Simulation summary

| compound | space group | system | theory | average volume per atom [A^3/atom] | expt. |
|---|---|---|---|---|---|
| Re₂₃OsAl₂₄Si₂₄H | P1 | spin-restricted | r2SCAN | 13 | - |
| Ba₇Ca₈PbO₁₆ | Pm | - | r2SCAN0 | 17 | - |
| BiAs₃O₆ | P-1 | - | r2SCAN+rVV10 | 15 | - |
| Na2NbIO7 | Imma | - | r2SCAN | 13 | - |
| TiMnAl | Imma | - | r2SCAN | 15 | - |
| Cu₂CdSiS₄ | Pmn2₁ | - | r2SCAN | 19 | volume 19.24 Å³/atom (diffraction) |
| YCoGa | Pnma | - | r2SCAN | 18 | - |
| In₃VO₇ | R3m | - | r2SCAN | 15 | - |
| B₁₈C₅N₁₇ | I-4 | - | PBEsol | 6 | - |
| TaW₃C₄ | P6₃/mmc | - | r2SCAN | 11 | - |
| ZnIn₂GeN₄ | I-4 | - | r2SCAN+rVV10 | 13 | - |
| Ti₉N₇ | P-1 | - | r2SCAN | 11 | - |
| niobium oxide trifluoride | Imm2 | - | r2SCAN+rVV10 | 13 | - |
| Na₄Pt₄Cu₃Ag | C2/m | - | r2SCAN | 17 | - |
| HgInAlTe4 | I-4 | - | HSE06 | 34 | - |
| TlTaF₆ | R-3 | - | r2SCAN | 16 | - |
| GeSi9 | I-4 | - | r2SCAN | 20 | - |
| NaSrCu₂ScTiS₆ | P2₁ | - | r2SCAN | 19 | - |
| AgMg₇Hg₂₃BS₃₂ | Cm | - | HSEsol | 24 | - |
| Zr3Ni5Pt4 | P-3m1 | - | r2SCAN | 15 | - |
| Rb₂TlPt₃Ir₃B₇N₇Te₁₂ | P3 | - | r2SCAN+rVV10 | 21 | - |
| Li₂Pd₄GeSi | P4/mmm | - | r2SCAN+rVV10 | 13 | - |
| BaAl₂Si₄S₁₂ | P4/mcc | - | r2SCAN+rVV10 | 26 | - |
| GdLu₆AlMo₁₂O₄₈ | P1 | - | r2SCAN | 19 | - |